Simulation summary

ZrPI [P3m1, no. 156], 2D sheet, 1L by PET-OMat-S+D3(BJ) (machine-learned potential) → enthalpy of formation -0.82 eV per atom
Hg<sub>2</sub>Cd<sub>2</sub>SeTe<sub>3</sub> [R3m, no. 160] by PET-OMAD-S (machine-learned potential) → enthalpy of formation -0.27 eV per atom
Mn<sub>2</sub>NiAuSb<sub>2</sub> (manganese nickel gold antimonide) [R3m, no. 160] by PET-OMat-S (machine-learned potential) → enthalpy of formation -0.09 eV per atom
MnIrGe<sub>2</sub> (manganese iridium germanide) [P6/mmm, no. 191] by MACE-MPA-0 (machine-learned potential) → enthalpy of formation -0.07 eV per atom
ordered Sc<sub>0.5</sub>Al<sub>0.5</sub>N [C2/m, no. 12] by DFT (PBEsol) (remark: doubtful: it includes the strain energy of another functional's geometry) → enthalpy of formation -1.65 eV per atom
In<sub>2</sub>GaAl<sub>2</sub>Sb<sub>5</sub> (indium gallium aluminum antimonide) [Imm2, no. 44] by DFT (PBEsol) (remark: doubtful: it includes the strain energy of another functional's geometry) → enthalpy of formation -0.09 eV per atom
ordered Ba<sub>0.25</sub>Sr<sub>0.75</sub> [Fm-3m, no. 225] by DFT (PBEsol) → enthalpy of formation 0.00 eV per atom
Co<sub>2</sub>MnWP<sub>2</sub> (cobalt manganese tungsten phosphide) [Pmn2<sub>1</sub>, no. 31] by DFT (PBEsol) (remark: doubtful: it includes the strain energy of another functional's geometry) → enthalpy of formation -0.58 eV per atom
Ge<sub>5</sub>SSe<sub>2</sub>Te<sub>2</sub> [Cm, no. 8] by DFT (PBEsol) → enthalpy of formation -0.17 eV per atom
cubic SrF2 [Fm-3m] by DFT (PBEsol) → enthalpy of formation -3.97 eV per atom [measured: formation enthalpy = -1217.7 kJ/mol (298 K)]
MgTiO<sub>3</sub> (magnesium titanium oxide) [C2/m, no. 12] by DFT (PBE) → enthalpy of formation -2.94 eV per atom [measured: MgTiO3 (R-3): formation enthalpy = -1570 kJ/mol (298 K, Kubaschewski's thermochemical tables)]
Sn3CSi8 [C222] by PET-OMat-S (machine-learned potential) → enthalpy of formation 0.23 eV per atom
beta-quartz GeO<sub>2</sub> by revPBE (remark: doubtful: it includes the strain energy of another functional's geometry) → enthalpy of formation -1.36 eV per atom [measured: GeO2 (phase not stated): formation enthalpy = -554.8 kJ/mol (298 K)]
ordered TaAs<sub>0.5</sub>P<sub>0.5</sub> [Imm2, no. 44] by r2SCAN meta-GGA (remark: doubtful: it includes the strain energy of another functional's geometry) → enthalpy of formation -0.81 eV per atom
HfTaSe<sub>4</sub> (hafnium tantalum selenide) [P2/m, no. 10] by PET-OMat-S (machine-learned potential) (remark: doubtful: it includes the strain energy of another functional's geometry) → enthalpy of formation -1.02 eV per atom
Fe3Ru [Imm2] by DFT (PBEsol) → enthalpy of formation 0.05 eV per atom